Calculated properties

Compound	Space group	System	Functional	Remark	Highest optical phonon frequency at Γ [cm-1]	lab value
O1 S8 W3	Cmmm, No. 65	4 GPa	MACE-MPA-0 (machine-learned potential)	without LO-TO splitting	481	-
V3IrRh2	C2/m	-	GGA-PBEsol	without LO-TO splitting	252	-
YScN2	Pmmn	+1.5% biaxial strain in the (001) plane, other dimensions held	r²SCAN	without LO-TO splitting	575	-
Cu2 Ga1 In1 S4	I-4, No. 82	sheared by +1.8% between the [001] and [110] axes	HISS	without LO-TO splitting	364	-
B2 Re1	R-3m, No. 166	+0.8% (10-10) biaxial strain	r²SCAN	without LO-TO splitting	872	-
Cr4 Nb1 Ti1	F-43m, No. 216	-	HSE	without LO-TO splitting	422	-
Rh2 Sc2 Zn1	Immm, No. 71	-	GGA-PBEsol	without LO-TO splitting	266	-
Au1 I1 Rb2	R-3m, No. 166	-	r²SCAN	without LO-TO splitting	86	-
Ca1 F6 Na1 Rb2	Fm-3m, No. 225	9 GPa	GGA-PBEsol	without LO-TO splitting	526	-
1T-TaS2	P-3m1	+3.6% uniaxial strain along [11-20]	DFT-LDA	without LO-TO splitting	371	unstrained TaS2 (2H, P63/mmc): highest zone-centre phonon 404 cm⁻¹ (single crystal, 300 K, Raman spectroscopy)
Pt2 Si1	P-62m, No. 189	-	GGA-PBEsol	without LO-TO splitting	389	-
K2CdSnBi2	P3m1	on the lattice of K2PbSnBi2	r²SCAN	without LO-TO splitting	165	-